monoclinic LiV3O8 (lithium vanadium oxide) [P21/m, #11]
functional: vdW-DF2
lattice constant a: 6.801 Å
lattice constant b: 3.607 Å
lattice constant c: 12.072 Å
cell angle β: 104.42 degrees

A15 Nb3Al
functional: PBE+D3
lattice constant a: 5.132 Å
experiment: a = 5.183 Å (Cr3Si type)

K3SmAs2S8 [C2/c]
functional: PBEsol
lattice constant a: 10.323 Å
lattice constant b: 18.838 Å
lattice constant c: 8.885 Å
cell angle β: 117.47 degrees

3R-AgInO2
functional: PBEsol
lattice constant a: 3.282 Å
lattice constant c: 18.810 Å
experiment: a = 3.276, c = 18.875 Å (3-layer polytype, powder X-ray diffraction)